Simulation summary

Q: What does PET-OMat-S (machine-learned potential) give for a (11-20)-oriented rhombohedral PbSnSeTe surface [R3m, No. 160] (4.4 Å thin film)?
A: The surface energy per unit area is 0.15 J/m².

Task: estimate the PET-OMat-S (machine-learned potential) result for cubic LuReNiAl [F-43m, No. 216].
Answer: volume 15.9 Å³/atom

Task: estimate the PBEsol result for triclinic SnPbGe2Bi4Te10 [P1, No. 1].
Answer: avg. distance from Pb to its 6 NNs 3.171 Å

Task: estimate the r2SCAN result for a neutral In vacancy (next to 1 As and 3 Sb) in monoclinic In4GaAs2Sb3 [Cm, No. 8] (simulation box of 30 atoms).
Answer: mean outward relaxation of the nearest neighbours around the defect -0.458 Å and maximum host-atom displacement 0.536 Å

Task: estimate the PET-MAD-S 1.6 (machine-learned potential) result for monoclinic Pd8GeSi7 [Pm, No. 6].
Answer: E_f -0.49 eV/atom

Q: What does PBE+D3 give for a (11-20)-oriented trigonal Zn4S3Se surface [P3m1, No. 156] (7.6 Å thin film)?
A: The ionisation energy is 6.03 eV.

Q: What does optB88-vdW give for a sheet of NbMoS4 [Cm] (1 layer) (remark: doubtful: it includes the strain energy of another functional's geometry)?
A: The E_f is -1.04 eV/atom.

Task: estimate the PBE result for monoclinic Cs3RbSe6 [Cm, No. 8].
Answer: volume 39.3 Å³/atom

Task: estimate the PBE result for a P-for-Si substitution (site 1 of 5) in trigonal SnSi5C6 [P3m1, No. 156] (sublattice concentration 1/15).
Answer: cell parameter a 3.175 Å, unit-cell parameter c 15.61 Å, average bond length at the dopant site (4 nearest neighbors) 1.861 Å and volume change per atom -0.576 %

Task: estimate the PBEsol result for a neutral H interstitial defect in chalcopyrite CuGaSe2 [I-42d, No. 122] (simulation box of 32 atoms).
Answer: maximum host-atom displacement 0.582 Å

Q: What does PBEsol give for KMgSb [P4/nmm]?
A: The highest phonon frequency at q = 0 for the cell used in the calculation is 268.6 cm^-1.

Q: What does PBE give for trigonal InAl3P4 [P3m1, No. 156]?
A: The cell parameter a is 3.961 Å and the unit-cell parameter c is 13.04 Å.

Q: What does revPBE+SOC give for TaW3CN3 [P3m1]?
A: The DOS near EF (about ±0.4 eV) is 0.292 states/eV per atom.

Task: estimate the LDA result for Cl substituting for S (next to 3 W) in WMoS4 [P-6m2] (1 in 16) (remark: doubtful: it includes the strain energy of another functional's geometry).
Answer: substitutional energy 1.35 eV

Task: estimate the HSE06@PBE result for tetragonal perovskite SrSnO3.
Answer: calculated band-gap energy 3.39 eV
Experimentally, SrSnO3 (Pnma) has a band gap of 3.9 eV (powder, 295 K, UV-Vis-NIR reflectance).

Task: estimate the PET-OMat-S (machine-learned potential) result for a (001)-oriented monoclinic CoNiSi2 surface [P2_1, No. 4] (13.3 Å thin film).
Answer: surface energy per unit area 1.14 J/m²